Computed values

Task: estimate the PBE result for ordered DyOI0.5Cl0.5 [Cmcm].
Answer: volumetric mass density 5.56 g/cm³ and decomposition energy (negative if stable) 17 meV atom⁻¹

Task: estimate the r²SCAN result for tetragonal Mn2Sb [P4/nmm].
Answer: volumetric mass density 6.81 g/cm³, decomposition energy (negative if stable) -2 meV atom⁻¹, E_coh 3.17 eV/atom and density of states at the Fermi level 0.53 per eV per atom
When it is measured, the density is 7 g/cm³ (tetragonal, 298 K).

Q: What does HSE06 give for RbH2SBr [Pmma]?
A: The calculated band-gap energy is 5.33 eV.

Q: What does PBE give for In1 O3 P1 [P-43m]?
A: The E_f is -1.69 eV/atom.

Task: estimate the r2SCAN+U result for Cl4 Fe2 O1 [P-1].
Answer: volumetric mass density 2.43 g/cm³ and decomposition energy (negative if stable) 68 meV atom⁻¹

Task: estimate the HSE06 result for CsH3F4 [R3c].
Answer: calculated band-gap energy 9.58 eV

Task: estimate the PBE against the same mixture result for Heusler ScPt2Al (compare: mixture).
Answer: energy above the competing phase assemblage with the Perdew-Burke-Ernzerhof functional 61 meV atom⁻¹

Q: What does r²SCAN give for ordered BaW0.5Mo0.5O3 [Fm-3m]?
A: The shear modulus G is 92 GPa and the Young's modulus is 235 GPa.

Task: estimate the r²SCAN result for LuSi [Pnma].
Answer: shear modulus G 77 GPa and Young's modulus 185 GPa

Task: estimate the r²SCAN result for intermetallic Ba5IrGa5 [P-6m2].
Answer: volumetric mass density 6.40 g/cm³, E_coh 3.23 eV/atom and density of states at the Fermi level 0.64 per eV per atom

Task: estimate the PBE result for S3 Si1 Tl2 [P-1].
Answer: net magnetic moment μ 0.00 μB per atom

Q: What does r2SCAN+rVV10 give for the potassium actinium tin oxide KAcSn2O6 [I-42m]?
A: The mean atomic volume is 13.4 A^3/atom.

Task: estimate the diffusion Monte Carlo on cohesion (with LDA's fixed nodes, against r2SCAN+rVV10) result for Al1 Mg2 N4 Sb1 [Pc].
Answer: diffusion Monte Carlo correction to the cohesive energy -0.09 eV/atom

Task: estimate the PBE result for tetragonal Fe2As [P4/nmm].
Answer: calculated band-gap energy 0.00 eV
Measurements on it find a band gap of 0 eV (metallic, no gap).

Task: estimate the r²SCAN result for Pd2CuZn [Fm-3m] (no spin).
Answer: mean atomic volume 13.5 A^3/atom

Task: estimate the r2SCAN+U+rVV10 result for the titanium vanadium chloride TiVCl4 [P2/c].
Answer: E_f -1.61 eV/atom

Task: estimate the r2SCAN+rVV10 result for S6 Sn2 Te1 [P-31m].
Answer: volumetric mass density 4.32 g/cm³, decomposition energy (negative if stable) 38 meV atom⁻¹ and E_coh 3.41 eV/atom

Task: estimate the r²SCAN result for the scandium silver silicide ScAgSi [P-62m].
Answer: E_f -0.56 eV/atom

Task: estimate the r²SCAN result for Ac2Ti3O9 [Cmmm].
Answer: mean atomic volume 12.9 A^3/atom

Q: What does HSE06 give for As1 Ir1 Te1 [Pca2_1]?
A: The calculated direct gap E_g^dir is 1.89 eV.

Q: What does r²SCAN give for the rubidium uranium fluoride RbUF4 [Pbcm]?
A: The E_f is -3.65 eV/atom.

Task: estimate the r²SCAN result for the scandium nickel copper silicide Sc3NiCuSi [Cmcm].
Answer: net magnetic moment μ 0.03 μB per atom

Task: estimate the r2SCAN+rVV10 result for the cadmium cobalt fluoride CdCo2F6 [Immm].
Answer: E_f -2.31 eV/atom

Task: estimate the r²SCAN result for the lead protactinium oxide Pb3Pa2O8 [I4/mmm].
Answer: mean atomic volume 16.2 A^3/atom